Simulation summary

At the r2SCAN meta-GGA level, Rb5AlO4 (P21/c) shows a ΔH_f of -1.79 eV atom⁻¹. At the r²SCAN+rVV10 level, tetragonal NaZnAsS4 (No. 82) shows a ΔH_f of -0.60 eV atom⁻¹. According to r2SCAN meta-GGA, Gd6CoTe2 (P-62m) has a ΔH_f of -0.72 eV atom⁻¹. According to r²SCAN+rVV10, InSbS4 (P2/m) has a ΔH_f of -0.40 eV atom⁻¹. According to r²SCAN+rVV10, Ba4ZnGaN4 (I41/amd) has a ΔH_f of -0.65 eV atom⁻¹. At the r2SCAN meta-GGA level, Li2CoGa (I-4m2) shows a ΔH_f of -0.09 eV atom⁻¹. At the r²SCAN+U level, orthorhombic Lu2Cu2O5 (No. 33) shows a ΔH_f of -2.53 eV atom⁻¹. According to r2SCAN meta-GGA, tetragonal zinc silicate (No. 121) has a ΔH_f of -2.23 eV atom⁻¹. When Zn2SiO4 (R-3) is measured, the formation enthalpy is -1643 kJ/mol, or -2.433 eV/atom (298 K, Kubaschewski's thermochemical tables). At the r2SCAN meta-GGA level, HfZr5N5 (C2/m) shows a ΔH_f of -1.80 eV atom⁻¹. At the optB86b-vdW level, rhombohedral thallium bismuth sulfide (No. 166) shows a ΔH_f of -0.47 eV atom⁻¹. According to r2SCAN meta-GGA, rhombohedral BaSr3In6Ga2Ge15 (No. 146) has a ΔH_f of -0.28 eV atom⁻¹. At the r²SCAN+rVV10 level, HgCdP4 (C2221) shows a ΔH_f of -0.07 eV atom⁻¹. According to r²SCAN+rVV10, CsTlIn2Te4 (C2/c) has a ΔH_f of -0.66 eV atom⁻¹. According to vdW-DF-cx, trigonal Na5Ca2LaN2 (No. 156) has a ΔH_f of -0.52 eV atom⁻¹. At the r²SCAN+rVV10 level, 2H-tantalum disulfide shows a ΔH_f of -1.21 eV atom⁻¹. In the lab, it shows a formation enthalpy of -354 kJ/mol (powder, Kubaschewski's thermochemical tables). At the r²SCAN+D4 level, triclinic Te3SeO8 (No. 2) shows a ΔH_f of -1.02 eV atom⁻¹. At the r2SCAN meta-GGA level, monoclinic Na2IrTaO6 (No. 14) shows a ΔH_f of -2.02 eV atom⁻¹. At the r²SCAN+U level, trigonal copper scandium oxide (No. 156) shows a ΔH_f of -2.55 eV atom⁻¹. At the r²SCAN+rVV10 level, monoclinic Si3O6At (No. 12) shows a ΔH_f of -2.69 eV atom⁻¹. At the r2SCAN meta-GGA level, wurtzite silver bromide shows a ΔH_f of -0.43 eV atom⁻¹. Measurements on AgBr (NaCl type, Fm-3m) find a formation enthalpy of -100 kJ/mol, or -0.518 eV/atom. At the r2SCAN meta-GGA level, monoclinic Mn3Al2Si4 (No. 5) shows a ΔH_f of -0.22 eV atom⁻¹. According to HSE06 hybrid DFT, ZnInON (P3m1) has a ΔH_f of -0.68 eV atom⁻¹. According to HSE06 hybrid DFT, ZnBe2O3 (Cmc21) has a ΔH_f of -2.40 eV atom⁻¹. At the DFT (PBEsol) level, triclinic Cs3AgAl4O8 (No. 2) shows a ΔH_f of -2.34 eV atom⁻¹. According to r²SCAN+U, BiCoTeO6 (P-31c) has a ΔH_f of -1.31 eV atom⁻¹. At the r2SCAN meta-GGA level, rhombohedral Ba7Th(BO3)6 (No. 148) shows a ΔH_f of -3.10 eV atom⁻¹. According to r2SCAN meta-GGA, monoclinic thulium borate (No. 15) has a ΔH_f of -3.43 eV atom⁻¹. At the r2SCAN meta-GGA level, trigonal Hf7Ge2N10 (No. 164) shows a ΔH_f of -1.44 eV atom⁻¹. At the r2SCAN meta-GGA level, orthorhombic In2SnO5 (No. 63) shows a ΔH_f of -1.80 eV atom⁻¹. At the HSE06 hybrid DFT level, trigonal ZrZnAs2 (No. 156) shows a ΔH_f of -0.66 eV atom⁻¹. According to r2SCAN meta-GGA, rhombohedral Li2SnSe2Cl2 (No. 166) has a ΔH_f of -1.29 eV atom⁻¹. At the r2SCAN meta-GGA level, tetragonal Cu3ScS4 (No. 121) shows a ΔH_f of -0.77 eV atom⁻¹.